First-principles data

| Compound | Symmetry | System | experiment | Theory | Remark | Result |
|---|---|---|---|---|---|---|
| Si3Ge2Sn | P3m1 | (11-20) slab, 4.0 Å thick hydrogen-passivated film | - | HSE03 | - | calculated band gap 2.58 eV |
| Nb2Mo2Se5Te3 | Pm | neutral Se vacancy (site 5 of 5), 24-atom cell | - | r²SCAN+rVV10 | doubtful: the average over energy may be far from the value at the Fermi level itself, and can even change the other way | density of states within about 0.4 eV of the Fermi level 0.301 states/eV per atom |
| InSbSTe2 | R3m | 2D form, 2 monolayers | - | PBE+D3(BJ) | doubtful | electron affinity 4.83 eV |
| Sc2InAlN4 | Cm | neutral Al-on-Sc antisite (site 1 of 2), 32-atom cell, from the pure elements | - | SevenNet-l3i5 (machine-learned potential) | - | formation energy 1.92 eV |
| MnBi2Te4 | R-3m | 2D form, 1 ML | - | LDA (VWN) | - | magnetic moment 0.71 μB/atom |
| α-cristobalite GeO2 | P41212 | - | GeO2 (rutile, P42/mnm): band gap 4.6 eV (single crystal, spectroscopic ellipsometry) | HSE06@PBE | - | calculated band gap 5.08 eV |
| Mg3STe2 | Immm | - | - | revPBE | - | highest zone-centre vibration of the computed cell 315.9 cm⁻¹ |
| CoRu | P4/mmm | - | - | DFT-PBE | - | resistivity times mean free path, ρλ (mean over directions) 4.022 10⁻¹⁶ Ω m²; resistivity times mean free path, ρλ (in the basal plane) 3.981 10⁻¹⁶ Ω m²; resistivity times mean free path, ρλ (along c) 4.106 10⁻¹⁶ Ω m² |
| LiC6 | P6/mmm | (10-10) surface, 7.5 Å film | - | DFT-PBEsol | doubtful: it includes the strain energy of another functional's geometry | surface energy 3.92 J/m2 |
| HfZrTaVTe8 | P2/m | - | - | DFT (LDA) | doubtful: it includes the strain energy of another functional's geometry | formation energy -0.55 eV/atom |
| WMoSe2Te2 | P3m1 | neutral Te-on-Se antisite (next to 3 Mo), 24-atom cell, from the pure elements | - | rev-vdW-DF2 | doubtful: it includes the strain energy of another functional's geometry | formation energy 0.89 eV |
| Cs2NaBiF6 | P4/mmm | neutral Cs vacancy, 30-atom cell | - | DFT-PBEsol | doubtful: the moment doesn't fit the electron count, so bands are partly filled on this k-mesh | calculated widest gap near the Fermi level 3.288 eV; calculated gap between filled and empty levels 0.000 eV |